{"formula": "InAlPAs", "sg": "P3m1", "case": "+4.5% uniaxial strain along [11-20]", "xc": "DFT (PBE)", "lattice constant a [Å]": 4.107, "c lattice constant [Å]": 6.756, "mass per unit volume [g cm⁻³]": 4.050, "mean NN distance [Å]": 2.496, "d_min(Al–first shell) [Å]": 2.458, "longest Al–neighbour distance in the first coordination sphere [Å]": 2.520}
{"formula": "InCr2FeO4Cl4", "case": "sheet", "xc": "DFT (PBE)", "remark": "not the ground state", "lattice constant a [Å]": 3.905, "cell length b [Å]": 6.675, "mean NN distance [Å]": 2.152, "thickness excluding van der Waals radii [Å]": 5.325}
{"formula": "Cs₂Te₃", "sg": "Cmc2₁, #36", "xc": "DFT (r2SCAN)", "lattice constant a [Å]": 8.710, "cell length b [Å]": 12.34, "c lattice constant [Å]": 8.753, "mass per unit volume [g cm⁻³]": 4.577, "mean NN distance [Å]": 3.222, "d_min(Cs–first shell) [Å]": 3.841}
{"formula": "Al₄Te₂SeS", "sg": "P3m1, #156", "xc": "PBE+D3(BJ)", "lattice constant a [Å]": 3.860, "c lattice constant [Å]": 16.46, "mass per unit volume [g cm⁻³]": 3.707, "mean NN distance [Å]": 2.517, "d_min(Te–first shell) [Å]": 2.624, "longest Te–neighbour distance in the first coordination sphere [Å]": 2.624}
{"formula": "In₂BSbAs₂", "sg": "Imm2, #44", "case": "-0.75% biaxial strain in the (001) plane", "xc": "DFT (PBEsol)", "lattice constant a [Å]": 4.020, "cell length b [Å]": 12.01, "c lattice constant [Å]": 5.980, "mass per unit volume [g cm⁻³]": 5.889, "mean NN distance [Å]": 2.301, "d_min(B–first shell) [Å]": 2.071}
{"formula": "HgCdMgSe₃", "sg": "P3m1, #156", "case": "-0.8% biaxial strain in the (11-20) plane", "xc": "DFT (r2SCAN)", "lattice constant a [Å]": 4.296, "c lattice constant [Å]": 10.43, "mass per unit volume [g cm⁻³]": 5.676, "mean NN distance [Å]": 2.611, "d_min(Cd–first shell) [Å]": 2.644, "longest Cd–neighbour distance in the first coordination sphere [Å]": 2.648}
{"formula": "HgK₄P₂", "sg": "R3̄m, #166", "xc": "DFT (PBEsol)", "lattice constant a [Å]": 5.609, "c lattice constant [Å]": 26.90, "mass per unit volume [g cm⁻³]": 2.848, "mean NN distance [Å]": 2.892, "experiment": "a = 5.671, c = 26.977 Å (diffraction)"}
{"formula": "MgTiO3", "sg": "C2/m", "xc": "DFT (PBE)", "lattice constant a [Å]": 12.94, "cell length b [Å]": 3.191, "c lattice constant [Å]": 5.851, "mass per unit volume [g cm⁻³]": 3.374, "mean NN distance [Å]": 1.867, "angle between the a and c axes of the conventional cell [°]": 101.8, "experiment": "MgTiO3 (rhombohedral, R-3): density 3.84 g/cm³"}
{"formula": "Ga₂InSb₃", "sg": "Imm2, #44", "xc": "DFT (PBEsol)", "lattice constant a [Å]": 4.417, "cell length b [Å]": 13.25, "c lattice constant [Å]": 6.251, "mass per unit volume [g cm⁻³]": 5.624, "mean NN distance [Å]": 2.673, "d_min(Sb–first shell) [Å]": 2.648}
{"formula": "V₂TiRbO₇", "sg": "P2/c, #13", "xc": "PBE+U", "lattice constant a [Å]": 8.611, "cell length b [Å]": 4.957, "c lattice constant [Å]": 7.115, "angle between the a and c axes of the conventional cell [°]": 101.0}
{"formula": "CoPdSi₄", "sg": "R3̄m, #166", "case": "at 10 GPa", "xc": "DFT (r2SCAN)", "lattice constant a [Å]": 3.797, "c lattice constant [Å]": 19.18, "mass per unit volume [g cm⁻³]": 5.777, "mean NN distance [Å]": 2.276, "average Pd-site bond length (8 nearest neighbors) [Å]": 2.424}
{"formula": "TaAlS₄", "sg": "Cmmm, #65", "case": "-1% uniaxial strain along [100]", "xc": "DFT (PBEsol)", "lattice constant a [Å]": 7.930, "cell length b [Å]": 8.452, "c lattice constant [Å]": 3.450, "mass per unit volume [g cm⁻³]": 4.828, "mean NN distance [Å]": 2.364, "d_min(S–first shell) [Å]": 2.311}
{"formula": "Ru₈Gd₃B₂C₄", "sg": "Fmmm, #69", "xc": "PBE+U", "lattice constant a [Å]": 5.474, "cell length b [Å]": 9.738, "c lattice constant [Å]": 16.99}
{"formula": "Al₂GaInO₆", "sg": "R3, #146", "case": "+1% biaxial strain in the (0001) plane", "xc": "DFT (PBE)", "lattice constant a [Å]": 5.120, "c lattice constant [Å]": 13.41, "mass per unit volume [g cm⁻³]": 5.474, "mean NN distance [Å]": 1.937, "d_min(Al–first shell) [Å]": 1.899, "longest Al–neighbour distance in the first coordination sphere [Å]": 2.023}
{"formula": "GaIn₂Se₂S₂", "sg": "P3m1, #156", "case": "at 4 GPa", "xc": "r2SCAN+D3(BJ)", "lattice constant a [Å]": 3.877, "c lattice constant [Å]": 12.64, "mass per unit volume [g cm⁻³]": 5.263, "mean NN distance [Å]": 2.447, "d_min(In–first shell) [Å]": 2.490, "longest In–neighbour distance in the first coordination sphere [Å]": 2.744}
{"formula": "FeNiP", "sg": "Pm", "case": "+1% biaxial strain in the (010) plane", "xc": "DFT (PBE)", "lattice constant a [Å]": 5.858, "cell length b [Å]": 3.351, "c lattice constant [Å]": 5.889, "mass per unit volume [g cm⁻³]": 7.223, "mean NN distance [Å]": 2.245, "d_min(Fe–first shell) [Å]": 2.168}
{"formula": "GeSn₃S₅Se₃", "sg": "Pm, #6", "case": "+1.6% biaxial strain in the (001) plane", "xc": "PBE+D3(BJ)", "lattice constant a [Å]": 6.457, "cell length b [Å]": 3.736, "c lattice constant [Å]": 11.48, "mass per unit volume [g cm⁻³]": 4.953, "mean NN distance [Å]": 2.577, "d_min(S–first shell) [Å]": 2.458}
{"formula": "NbCrTe₄", "case": "isolated sheet", "xc": "DFT (PBE)", "lattice constant a [Å]": 3.700, "cell length b [Å]": 6.349, "mean NN distance [Å]": 2.733, "thickness excluding van der Waals radii [Å]": 3.586, "d_min(Cr–first shell) [Å]": 2.720, "longest Cr–neighbour distance in the first coordination sphere [Å]": 2.722}
{"formula": "Ni₂LuB₂C", "sg": "I4/mmm, #139", "case": "-0.75% uniaxial strain along [110]", "xc": "DFT (PBEsol)", "lattice constant a [Å]": 3.419, "c lattice constant [Å]": 10.50, "mass per unit volume [g cm⁻³]": 8.818, "mean NN distance [Å]": 1.831, "d_min(Lu–first shell) [Å]": 2.408, "longest Lu–neighbour distance in the first coordination sphere [Å]": 2.428, "experiment": "unstrained Ni2LuB2C (I4/mmm): a = 3.464, c = 10.631 Å (diffraction)"}
{"formula": "HAlO₂", "sg": "Cmc2₁, #36", "case": "+0.8% biaxial strain in the (010) plane", "xc": "PBE+D3(BJ)", "lattice constant a [Å]": 2.898, "cell length b [Å]": 11.85, "c lattice constant [Å]": 3.750, "mass per unit volume [g cm⁻³]": 3.093, "mean NN distance [Å]": 1.457, "d_min(O–first shell) [Å]": 1.013, "experiment": "HAlO2 (Cmc21): a = 2.876, b = 12.24, c = 3.709 Å (diffraction, on the paper's own axes); unstrained HAlO2 (phase not stated): density 3.014 g/cm³"}
{"formula": "C14 Mn₂Zr", "sg": "P6₃/mmc, #194", "case": "-0.75% uniaxial strain along [11-20]", "xc": "DFT (PBEsol)", "lattice constant a [Å]": 4.865, "c lattice constant [Å]": 8.109, "mass per unit volume [g cm⁻³]": 8.085, "mean NN distance [Å]": 2.546, "d_min(Mn–first shell) [Å]": 2.368, "longest Mn–neighbour distance in the first coordination sphere [Å]": 2.484, "experiment": "unstrained Mn2Zr (hexagonal, P63/mmc): a = 5.029, c = 8.223 Å (X-ray diffraction)"}
{"formula": "SnTiCs₄Cl₁₂", "sg": "P4/mmm, #123", "case": "at 0.5 GPa", "xc": "DFT (PBEsol)", "lattice constant a [Å]": 7.171, "c lattice constant [Å]": 10.12, "mass per unit volume [g cm⁻³]": 3.587, "mean NN distance [Å]": 2.654, "d_min(Cs–first shell) [Å]": 3.566, "longest Cs–neighbour distance in the first coordination sphere [Å]": 3.602}
{"formula": "Dion–Jacobson Ta₂LaRbO₇", "xc": "DFT (PBEsol)", "lattice constant a [Å]": 3.874, "c lattice constant [Å]": 11.18, "mass per unit volume [g cm⁻³]": 6.912, "mean NN distance [Å]": 2.107, "experiment": "a = 3.881, c = 11.121 Å (tetragonal layered perovskite, powder, X-ray diffraction)"}
{"formula": "Ti", "sg": "P6/mmm, #191", "case": "at 4 GPa", "xc": "DFT (PBE)", "lattice constant a [Å]": 4.524, "c lattice constant [Å]": 2.800, "mass per unit volume [g cm⁻³]": 4.804, "mean NN distance [Å]": 2.675, "d_min(Ti–first shell) [Å]": 2.612, "longest Ti–neighbour distance in the first coordination sphere [Å]": 2.964, "experiment": "Ti (α, hcp, P63/mmc) at ambient pressure: density 4.51 g/cm³ (293 K); Ti (ω, hexagonal, P6/mmm) at ambient pressure: a = 4.625, c = 2.813 Å (298 K)"}